Simulation summary

* YNi2Rh3 in Cmmm: DFT (PBE) (remark: doubtful: the cell and its end members may not have kept one structure) YNi5–YRh5 mixing energy (P6/mmm endmembers as reference) -6.640 meV/atom
* NbMn2Al in Fm-3m, cubic, (110) face, 8.5 Å film: PET-OMat-S (machine-learned potential) specific surface energy 2.08 J m-2
* In3GaTe2Se2 in P3m1, trigonal, Cl_{Se} (next to 3 Ga), 1 in 8: PBE+D3(BJ) lattice parameter a 4.140 Å, c-axis length 16.91 Å, mean dopant–neighbour distance over the 3 closest atoms 2.674 Å, relative change in volume per atom 1.078 %
* SnSi2Ge3 in Imm2, (010) surface, 18.2 Å film, hydrogen-capped: PBE0@PBE ionization energy 4.78 eV
* K4TaBiSb2O12 in I4/mmm, tetragonal: SevenNet-l3i5 (machine-learned potential) average volume per atom 13.6 A^3/atom
* B1 zirconium nitride, (110) face, 8.1 Å film: DFT (LDA) mean density of states in a window of roughly ±0.2 eV centred on EF 0.498 states/eV per atom
* niobium diselenide in R-3m, rhombohedral: optB88-vdW average volume per atom 23.4 A^3/atom [observed: NbSe2 (P-6m2): volume 21.56 Å³/atom (diffraction)]
* HfSn2Se6 in C2/m, monoclinic, two-dimensional (2D) nanosheet, 2 layers: DFT (LDA) electron affinity (EA) 5.86 eV
* ZrMn4Al8 in I4/mmm, tetragonal, Ga_{Al} (14-fold site), 6.25% Ga: DFT (LDA) mean density of states in a window of roughly ±0.4 eV centred on EF 0.688 states/eV per atom
* ScAlN2 in P4/mmm, (110) surface, 8.6 Å film: DFT (r2SCAN) electron affinity (EA) 1.91 eV
* aluminum niobate in Pbcn, orthorhombic: hybrid DFT (HSE06) calculated bandgap energy 4.24 eV
* cubic STO, N_{O}, 1 in 24: SevenNet-0+D3(BJ) (machine-learned potential) ΔE_sub 4.76 eV